Computed values

At the DFT-r2SCAN level, rhombohedral AgSbSe2 (R-3m) shows a K_0 of 65 GPa.
At the SevenNet-0 (machine-learned potential) level, tetragonal Fe7Co (I4/mmm) shows a formation energy of -0.04 eV/atom.
At the EV93 level, Sr3Ru2Se7 (I4/mmm) shows an electronic density of states near the Fermi level (within about 0.4 eV) of 0.742 states/eV per atom.
At the mBEEF level, tetragonal V5Ru2Fe (I4/mmm) (-2% [001] uniaxial strain) shows an electronic density of states near the Fermi level (within about 0.2 eV) of 0.729 states/eV per atom.
According to MACE-MPA-0 (machine-learned potential), orthorhombic Na2UO4 (Cmmm) (remark: without LO-TO splitting) has an ω_max(Γ) of 666 cm⁻¹.
According to DFT-PBEsol, monoclinic HfTiCo2B6 (C2/m) (10 GPa) has an electronic density of states near the Fermi level (within about 0.4 eV) of 0.261 states/eV per atom.
At the PET-OMat-S (machine-learned potential) level, orthorhombic FeMnNi3 (Imm2) shows a G_VRH of 65.37 GPa, an aggregate Young's modulus Y (VRH) of 170.1 GPa, a Poisson's ratio ν_H in the Hill approximation of 0.301, a longitudinal wave velocity of the polycrystalline aggregate of 5.256 km/s, a transverse elastic wave velocity in the polycrystal of 2.803 km/s and an elastic Debye temperature θ_D of 413.6 K.
At the DFT-HSE06 level, Zn2Pb2AsP2Sb (P1) (remark: doubtful) shows a calculated band gap of 0.23 eV.
At the PET-OMat-S (machine-learned potential) level, Fe2Co3Cu3 (P-4m2) (+2% uniaxial strain along [110]) shows a strain-induced change in total energy of 2.313 meV per atom and a uniaxial stress (tension positive) of 3.133 GPa.
According to DFT-HSE06, tetragonal Nb5WCo4 (P4/mmm) has a frequency of the lowest Γ-point optical mode (negative values denote imaginary frequencies) of 32.80 cm⁻¹.
According to DFT-PBEsol, trigonal Ta2TiSi3C6 (P3m1) (+1% isotropic strain within the (11-20) plane) has a V/N of 12.1 Å^3/atom.
At the MACE-MPA-0 (machine-learned potential) level, PuGe3 (Pm-3m) (remark: not the ground state) shows a formation energy of -0.43 eV/atom.
According to DFT-r2SCAN, PdCoFe4 (P4/mmm) has a net spin moment of 2.25 Bohr magnetons per atom.
At the AM05 level, tetragonal Ta2MnIn (P4/mmm) (fixed Hf2MnIn cell) shows an electronic density of states near the Fermi level (within about 0.2 eV) of 1.422 states/eV per atom and an average Fermi velocity of 2.212 10⁵ m/s.
According to DFT-PBEsol, Ga2B4As3Sb3 (P3m1) has a K_0 of 93 GPa.
According to PET-OMat-S (machine-learned potential), monoclinic BaAu2SiS3Se (C2) (50% unlike-species pairs, C2 ordering) has a transverse elastic wave velocity in the polycrystal of 1.266 km/s and an elastic Debye temperature θ_D of 142.5 K.
At the HSE06+D3 level, monoclinic C4H4Cl2HgN2O (P21/c) (6 GPa) shows a V/N of 10.9 Å^3/atom. In experiments on C4H4Cl2HgN2O (P21/c) at ambient pressure, the volume is 13.60 Å³/atom (295 K, diffraction).
According to DFT-PBEsol, FeVSb2O8F2 (P-1) has a largest single-site spin moment (m_max) of 2.518 μB.
At the HSE03 level, Ruddlesden-Popper Sr2TiO4 (I4/mmm) (+1.5% [110] uniaxial strain) shows a calculated band gap of 3.14 eV. Experiment gives unstrained Sr2TiO4 (Ruddlesden-Popper n=1 layered perovskite, tetragonal, I4/mmm) a band gap of 3.33 eV (powder, UV-Vis diffuse reflectance).
At the DFT-r2SCAN level, BaPt3Cu2 (P6/mmm) (+1.2% uniaxial strain along [0001]) shows an average transverse strain of -0.345 %.
According to DFT-HSE06, HfZrTi2O8 (Cm) (-2.4% biaxial strain in the (001) plane) has a calculated band gap of 4.35 eV.
According to BEEF-vdW, trigonal BaSrFe4O8 (P-31m) (remark: not the ground state) has a largest single-site spin moment (m_max) of 3.925 μB.
At the MS1 level, tetragonal Ti5Co3 (P4/mmm) (12 GPa) shows a net spin moment of 0.25 Bohr magnetons per atom.
At the MACE-MPA-0+D3(BJ) (machine-learned potential) level, rhombohedral MgZn4Se4Te (R3m) (remark: without LO-TO splitting) shows an ω_max(Γ) of 332 cm⁻¹.
At the DFT (LDA) level, TiSiC2 (P63mc) (+1.5% uniaxial strain along [11-20]) shows an electron band mass of 0.67 m0.
At the PET-OMat-S (machine-learned potential) level, orthorhombic Ga5ScN6 (Pmm2) shows a formation energy of -0.67 eV/atom.
At the MEAM (force field) level, hcp Ni (P63/mmc) shows a V/N of 10.9 Å^3/atom. When Ni (Fm-3m) is measured, the volume is 10.94 Å³/atom (293 K, diffraction).
At the LAK level, monoclinic Ag2CdSnSTe3 (Cm) (50% unlike-species pairs, Cm ordering) shows a m_h* (harmonic average over directions) of 0.282 m0.
According to DFT (LDA), orthorhombic LaZnGa (Ima2) (remark: doubtful: it includes the strain energy of another functional's geometry) has an energy relative to the Imm2 phase of 7.02 meV per atom.
At the DFT-r2SCAN level, Cd8S6TeSe (Pm) shows a V/N of 27.0 Å^3/atom.
According to DFT (LDA), K2TaBr6 (Fm-3m) (remark: doubtful: it includes the strain energy of another functional's geometry) has a formation energy of -1.53 eV/atom.
At the PET-OMat-S (machine-learned potential) level, cubic LiHfRhPb (F-43m) shows a G_VRH of 54.53 GPa, an aggregate Young's modulus Y (VRH) of 141.8 GPa, a c11 of 167.2 GPa, a c12 of 93.64 GPa, a c44 of 71.02 GPa and a Poisson's ratio ν_H in the Hill approximation of 0.300.